At the DFT (r2SCAN) level, IrO2 [Pa-3] shows a V/N of 9.8 Å^3/atom. In experiments on IrO2 (P42/mnm), the volume is 10.68 Å³/atom (diffraction).
According to MACE-MPA-0 (machine-learned potential), HfSn [P213] has a V/N of 22.7 Å^3/atom. Experiment gives it a volume of 21.88 Å³/atom (diffraction).
At the GFN1-xTB (tight binding) level, Al$_{3}$InP$_{2}$As$_{2}$ [Pmm2, orthorhombic] (+1.6% uniaxial strain along [100]) shows a V/N of 22.8 Å^3/atom.
According to PET-OMAD-S (machine-learned potential), GeSi3O8 [Pmmm] (at 10 GPa) has a V/N of 8.0 Å^3/atom.